SevenNet-0 (machine-learned potential) gives ZrCo4Al8 (I4/mmm, tetragonal) a VRH shear modulus G of 47.42 GPa, a VRH Young's modulus of 127.0 GPa, a c11 of 238.7 GPa, a c12 of 104.8 GPa, a c13 of 81.35 GPa and a c33 of 186.6 GPa.

LAK predicts that Ta3NbN4 (P3m1, trigonal) has a DOS within ~0.2 eV of E_F of 0.183 states/eV per atom.

DFT-PBEsol gives Sr2AlNbO6 (P4/mmm, tetragonal) a VRH shear modulus G of 114.0 GPa, a VRH Young's modulus of 281.4 GPa, a c11 of 359.2 GPa, a c12 of 96.34 GPa and a c13 of 99.27 GPa.

DFT-PBEsol predicts that NbP (I41md, tetragonal) (biaxially strained by -0.5% in the (001) plane) has a length of lattice vector a of 3.302 Å, a c lattice constant of 11.36 Å, a calculated density of 6.645 g cm⁻³, a mean nearest-neighbour distance of 2.516 Å, a minimum first-shell distance around P of 2.516 Å and a distance from P to its farthest first-shell neighbor of 2.517 Å. In the lab, unstrained NbP (I41md) shows a = 3.332 Å. In the lab, unstrained NbP (tetragonal, I41md) shows a density of 6.5 g/cm³ (298 K).

GFN1-xTB (tight binding) gives Cu (Cmcm, orthorhombic) a volume per atom of 15 Å³ per atom. As measured, Cu (Fm-3m) has a volume of 11.83 Å³/atom (diffraction).

mBJ gives olivine Mg2SiO4 (+1.5% axial strain in the [100] direction) a calculated direct gap E_g,dir of 7.173 eV. Experimentally, unstrained Mg2SiO4 (forsterite, Pnma) has a band gap of 8.7 eV (300 K, normal-incidence specular reflectance).

DFT-PBE gives ScVInC (P-6m2) a DOS within ~0.2 eV of E_F of 0.491 states/eV per atom.

vdW-DF-cx gives ZrTi6N7 (C2/m) a DOS within ~0.4 eV of E_F of 0.418 states/eV per atom.

PBE+U predicts that CsMnZn3F9 (P-6c2, hexagonal) has a heat of formation of -2.7 eV/atom.

SevenNet-0 (machine-learned potential) gives PbTi2SnO6 (R32, rhombohedral) a heat of formation of -2.3 eV/atom.

PBE0@PBE gives a two-dimensional (2D) nanosheet of AuAlSe2 (in-plane ε_xx = ε_yy = +1.5%) a calculated direct gap E_g,dir of 2.139 eV.

PBE+D3(BJ) predicts that TiMoS4 (P-6m2) (+1.5% uniaxial strain along [1-100]) has a ΔE vs. the undeformed cell of 1.914 meV atom⁻¹ and a longitudinal stress in uniaxial tension (+) or compression (−) of 2.518 GPa.

hybrid DFT (HSE06) gives In4Se3S (R3m, rhombohedral) (biaxially strained by -2.4% in the (0001) plane) a calculated direct gap E_g,dir of 1.247 eV.

rSCAN predicts that Cd3ZnPbSeTe4 (C222, orthorhombic) (remark: doubtful: it includes the strain energy of another functional's geometry) has a heat of formation of -0.5 eV/atom.

DFT-PBE gives tetragonal K2SnCl6 (-1.5% axial strain in the [001] direction) (remark: doubtful) a harmonic average of the effective mass of holes over crystal directions of 1.786 m₀.

optB88-vdW predicts that BiVO4 (Cmmm, orthorhombic) (remark: doubtful) has a DOS within ~0.2 eV of E_F of 0.083 states/eV per atom.